We ran N12-SX on tetragonal PbZnS₂ in #123 (on the lattice of PbZnSe2) and found that its density of states within about 0.2 eV of the Fermi level is 0.127 states/eV per atom.

We ran PBEsol on rhombohedral Ti₂CoRuSi₂ in #160 (remark: doubtful: the cell is unstable against strain in DFT) and found that its elastic constant C11 is 265.0 GPa, its elastic constant C12 is 120.7 GPa, its elastic constant C13 is 130.0 GPa, its elastic constant C33 is 174.8 GPa and its elastic constant C44 is -2300 GPa.

When monoclinic LiCrO₂ in #12 (+1.5% biaxial strain in the (001) plane) is calculated with MACE-MPA-0 (machine-learned potential) (remark: doubtful), the volume is 9 Å³/atom. Experiment gives unstrained LiCrO2 (R-3m) a volume of 8.76 Å³/atom (diffraction).

When rhombohedral LaYSbAs in #160 is calculated with PET-OMAD-S (machine-learned potential), the formation energy is -1.3 eV/atom.

We ran PBEsol on orthorhombic ordered InP₀.₆Sb₀.₄ in #44 (+4.5% biaxial strain in the (001) plane, other dimensions held) and found that its energy relative to the unstrained cell is 39.29 meV/atom and its mean in-plane stress, positive in tension is 4.408 GPa.

We ran r²SCAN+D3(BJ) on monoclinic AlSBr in #12 and found that its volume is 26 Å³/atom.

When monoclinic Cu₃Fe₂Co in #6 (at 4 GPa) is calculated with r²SCAN, the magnetic moment is 1.2 μB/atom.

When tetragonal MgSc₄Co₅ in #123 is calculated with PBEsol, the formation energy is -0.2 eV/atom.

We ran PBEsol on Nb5Ir7 in Pmm2 (+2.4% uniaxial strain along [010]) and found that its volume is 15 Å³/atom.

We ran optB88-vdW on trigonal MgHg₂Te₃ in #164 and found that its density of states within about 0.2 eV of the Fermi level is 0.556 states/eV per atom.

When monoclinic K₂HgCl₄ in #12 is calculated with SevenNet-0+D3(BJ) (machine-learned potential) (remark: doubtful: it relaxed to a cell whose proportions differ from the given one's by over 8%), the bulk modulus is 22 GPa.

We ran LAK on tetragonal HfAu₂ in #139 and found that its density of states within about 0.2 eV of the Fermi level is 0.529 states/eV per atom and its mean Fermi velocity is 3.567 10⁵ m/s.

When 2H-MoSSe in #186 is calculated with r²SCAN+rVV10 (remark: doubtful: it includes the strain energy of another functional's geometry), the formation energy is -0.9 eV/atom.

When Sr2AuPd3Ga4 in P-4m2 is calculated with PBEsol, the density of states within about 0.2 eV of the Fermi level is 0.539 states/eV per atom.

We ran r²SCAN on Al2InGa5As7Sb in Pm (+1% uniaxial strain along [001], other dimensions held) and found that its energy relative to the unstrained cell is 0.893 meV/atom and its uniaxial stress, positive in tension is 1.251 GPa.

We ran PET-OMat-S (machine-learned potential) on Cu2ZnGeSTe3 in Amm2 (at 3 GPa) and found that its volume is 24 Å³/atom.

We ran PET-OMat-S (machine-learned potential) on Nb6PdGa in Pm-3 (remark: without LO-TO splitting) and found that its highest zone-center phonon is 247 cm-1.

We ran HSEsol on rhombohedral Pt₂PdNi₄ in #160 (no spin) and found that its density of states within about 0.4 eV of the Fermi level is 0.976 states/eV per atom.

We ran r²SCAN on RbMgAuTe2 in I-4m2 and found that its electron effective mass is 0.16 m_e.

When rhombohedral Ge₂SiC in #166 is calculated with r²SCAN+rVV10, the lattice constant a is 3.730 Å, the lattice constant c is 35.53 Å, the density is 4.315 g/cm³, the mean distance to the nearest neighbour is 2.138 Å, the shortest distance from Ge to its first shell of neighbours is 1.939 Å and the longest distance from Ge to its first shell of neighbours is 2.374 Å.

When CrTaNbN3 in P3m1 is calculated with PBEsol, the density is 10.36 g/cm³, the mean distance to the nearest neighbour is 2.115 Å, the lattice constant a is 3.063 Å, the lattice constant c is 7.258 Å and the mean distance from the Cr site to its 6 nearest neighbours is 2.079 Å.

We ran r²SCAN on tetragonal V₄Mo₃Cu in #123 and found that its volume is 14 Å³/atom.

When monoclinic NaPbCoH₆ in #8 is calculated with PBEsol, the formation energy is 0.0 eV/atom.

We ran PBEsol on monoclinic Ni₆Ga₂In in #12 and found that its formation energy is -0.2 eV/atom.